| crystal | space group | functional | result | measured |
|---|---|---|---|---|
| Mo2SeS3 | P3m1 | DFT-HSE06 | theoretical smallest direct gap 1.62 eV | - |
| O₆Si₂Sn | No. 15 | DFT-HSE06 | theoretical smallest direct gap 5.33 eV; theoretical band gap with SOC 5.26 eV | - |
| Ba₂OTe | No. 129 | DFT-HSE06 | theoretical smallest direct gap 1.46 eV; theoretical band gap with SOC 1.29 eV; theoretical density 4.66 g cm⁻³; ΔE vs. competing phases 210 meV/atom | optical gap = 3.0 eV (approximate value), optical gap = 2.93 eV (for light polarised perpendicular to c, at an unstated temperature, by optical absorption, on a thin flake of a single crystal) |
| Bi₂MgO₆Ti | No. 146 | DFT-HSE06 | theoretical smallest direct gap 3.96 eV | - |